Simulation summary

## TaVMoGa$_4$ (I$\bar{4}$m2)
MS0 results
remark: doubtful: it includes the strain energy of another functional's geometry
energy of formation: -0.2 eV per atom

## Mg$_6$BiSbN (F$\bar{4}$3m), +3% equibiaxial strain in (001), other strain components zero
r²SCAN results
theoretical band gap: 0.0 eV

## V2ReS4Se2 (No. 156)
HISS results
theoretical band gap: 0.0 eV

## Cr$_4$ZrSe$_8$ (P$\bar{3}$m1), FM spin arrangement
r2SCAN-L results
net moment: 0.9 μB per atom

## SiCl$_3$ (R$\bar{3}$), (0001) in-plane biaxial strain of -2.4%
optB88-vdW results
remark: doubtful
mean electron mass: 1.33 electron masses

## Zr$_3$SiN (Cmcm)
PBEsol results
bulk modulus: 173 GPa

## In$_2$MnZnF$_6$ (Fm$\bar{3}$m), under uniaxial strain of -3% in the [110] direction, other dimensions fixed
MACE-MPA-0 (machine-learned potential) results
energy relative to the unstrained cell: 4.804 meV/atom
uniaxial stress, positive in tension: -3.376 GPa

## Sc$_2$AsTe (R$\bar{3}$m), under uniaxial strain of +1% in the [11$\bar{2}$0] direction
r²SCAN results
density of states within about 0.2 eV of the Fermi level: 0.473 states/eV per atom
mean Fermi velocity: 4.601 10⁵ m/s
energy relative to the unstrained cell: 0.860 meV/atom
uniaxial stress, positive in tension: 1.144 GPa

## MgZnSe2 (R3m)
HSE06 results
lattice constant a: 4.114 Å
lattice constant c: 40.49 Å
density: 4.157 g/cm³
mean distance to the nearest neighbour: 2.502 Å
shortest distance from Zn to its first shell of neighbours: 2.467 Å
longest distance from Zn to its first shell of neighbours: 2.505 Å

## NbSn$_4$S$_8$Se$_2$ (P3m1)
r2SCAN+rVV10 results
lattice constant a: 3.638 Å
lattice constant c: 29.99 Å
density: 4.745 g/cm³
mean distance to the nearest neighbour: 2.571 Å

## TiIn$_3$C$_3$ (P6$_3$/mmc)
PBEsol results
volume: 15 Å³ per atom

## RbLiZrF$_6$ (P312)
HSE06 results
volume: 18 Å³ per atom

## CrVO4-type PVO$_4$, AFM ↑↓↑↓
PBEsol results
largest spin moment on one atom: 1.793 μB
energy relative to the parallel start: -17.16 meV per V atom
observed: PVO4 (Cmcm): ordered moment = 0.8 μB (for V, at 2 K, by neutron diffraction, on a powder)

## Rb2CdGeSe4 (I-4)
HSE06 results
lattice constant a: 7.705 Å
lattice constant c: 8.898 Å
density: 4.224 g/cm³
mean distance to the nearest neighbour: 2.688 Å
shortest distance from Cd to its first shell of neighbours: 2.664 Å
longest distance from Cd to its first shell of neighbours: 2.664 Å

## C$_3$H$_{12}$GaN (R3m), at p = 2 GPa
r2SCAN+D3(BJ) results
theoretical smallest direct gap: 6.143 eV

## Cu$_2$HgAl$_2$S$_5$ (Cm)
r²SCAN results
volume: 20 Å³ per atom

## Fe4CoTl5 (P4/mmm)
PBEsol results
density: 13.11 g/cm³
mean distance to the nearest neighbour: 2.768 Å
lattice constant a: 3.181 Å
lattice constant c: 16.33 Å
mean distance from the Tl site to its 8 nearest neighbours: 2.780 Å

## InCr$_5$S$_8$ (C2/m)
MACE-MPA-0 (machine-learned potential) results
remark: without LO-TO splitting
top optical phonon: 324 cm⁻¹

## Pb2SnSSe2 (Imm2)
PBEsol results
shear modulus (Hill average): 29.67 GPa
Young's modulus (Hill average): 75.51 GPa
Poisson's ratio (Hill average): 0.273
longitudinal speed of sound in a polycrystal: 3.566 km/s
transverse speed of sound in a polycrystal: 1.993 km/s
elastic Debye temperature: 220.7 K

## Ti2WCr3 (P4/mmm)
PBEsol results
bulk modulus: 186 GPa

## Hf$_2$SnS$_2$Se$_4$ (P3m1), at p = 3 GPa
HSE06+D3 results
change in volume: -9.020 %

## PuIn$_3$ (Pm$\bar{3}$m)
HSE06 results
density of states within about 0.4 eV of the Fermi level: 0.882 states/eV per atom
largest spin moment on one atom: 5.211 μB

## SiO$_2$ (silicon(IV) oxide) (I4/m)
r²SCAN results
remark: doubtful
hole mass (harmonic mean over directions): 3.407 m_e

## ordered Ga$_2$S$_{1.5}$SeTe$_{0.5}$ (Cm)
rev-vdW-DF2 results
volume: 22 Å³ per atom

## Ti$_3$Ni$_2$Si$_3$Ge (Cm)
PBEsol results
density of states within about 0.2 eV of the Fermi level: 0.448 states/eV per atom

## Pt$_2$NiAgCo$_8$ (P2/m), cell parameters taken from Pt$_2$NiAgCu$_8$
HSE06 results
net moment: 1.5 μB per atom

## HgSnSTe (I-4m2)
PET-OMat-S (machine-learned potential) results
remark: without LO-TO splitting
top optical phonon: 155 cm⁻¹

## ordered Ba$_{0.8}$Sr$_{0.2}$Te (R$\bar{3}$m)
PET-MAD-S 1.6 (machine-learned potential) results
energy of formation: -2.1 eV per atom

## ordered Ge$_{0.5}$Sn$_{0.5}$O$_2$ (C2), at p = 2.5 GPa
HSE06@PBE results
theoretical smallest direct gap: 3.178 eV

## Bi$_2$AlS$_4$Cl (C2/m), at p = 1.5 GPa
WC results
theoretical smallest direct gap: 1.831 eV

## MgCd3S3Se (Fmmm)
SCAN+rVV10 results
mean electron mass: 0.21 electron masses

## Ca$_2$ZnSn (Fm$\bar{3}$m)
PBEsol results
lattice constant a: 7.428 Å
density: 4.282 g/cm³
mean distance to the nearest neighbour: 3.217 Å